[r2SCAN meta-GGA] Ta₅V₄Co intermetallic [P4/mmm, #123], with the lattice vectors of Ta₅Mn₄Co: theoretical band gap = 0.00 eV
[HSE06 hybrid DFT] ordered PbS₀.₂₅Se₀.₅Te₀.₂₅ [R3m, #160], ordering with R3m symmetry, 30% of pairs unlike: theoretical band gap = 0.87 eV
[rVV10] copper tin oxide (CuSnO₂) [Imma, #74] (remark: not the ground state): theoretical band gap = 0.00 eV
[DD-r2SCANH] CI₂Se₄ [Pna2₁, #33], with the lattice vectors of CBr₂Se₄: theoretical band gap = 2.12 eV
[HSE06 hybrid DFT] V2Mn3CoSi2 [R3m] (remark: doubtful): theoretical band gap = 0.70 eV
[r2SCAN meta-GGA] Zr₅TaRu₈Ga₂ intermetallic [P2/m, #10], +1.6% equibiaxial strain in (100): theoretical band gap = 0.00 eV
[HSEsol] strontium tungsten oxide (SrW₂O₆) [C2/m, #12]: theoretical band gap = 2.46 eV
[rVV10] tungstenite (tungsten(IV) sulfide) [P6₃/mmc, #194], +2.4% [11̄00]/[0001] shear strain: theoretical band gap = 0.94 eV [experiment: WS2 (layered van der Waals crystal, P63/mmc): band gap = 1.4 eV (300 K, ionic liquid-gated ambipolar transistor transfer curves)]
[HSE06 hybrid DFT] NbCo₂ intermetallic [P6₃/mmc, #194], -4.5% equibiaxial strain in (101̄0) (remark: doubtful: the cell isn't fully relaxed): theoretical band gap = 0.00 eV [experiment: unstrained NbCo2 (MgCu2 type, Fd-3m): band gap = 0 eV (a metal, no gap)]
[DFT (PBEsol)] Ti₇Ni₆ intermetallic [R3̄m, #166], +0.75% equibiaxial strain in (0001): theoretical band gap = 0.00 eV
[HSE06 hybrid DFT] Rb₂MoOCl₅ [I4mm, #107], with the lattice vectors of K₂MoOCl₅: theoretical band gap = 2.61 eV
[optB88-vdW] lead magnesium selenide (Pb₃Mg₂Se₅) [R3̄m, #166]: theoretical band gap = 0.40 eV
[DFT-LDA] Ir₃CuAl₆ intermetallic [P3m1, #156]: theoretical band gap = 0.00 eV
[HSE06 hybrid DFT] ScZr₂Cu₃Al₃ intermetallic [Amm2, #38]: theoretical band gap = 0.00 eV
[MGGAC] L21 Co₂FeSi, under uniaxial strain of +3% in the [111] direction, other dimensions fixed: theoretical band gap = 0.00 eV
[r2SCAN+rVV10] PbBeSTe [I4̄m2, #119]: theoretical band gap = 0.97 eV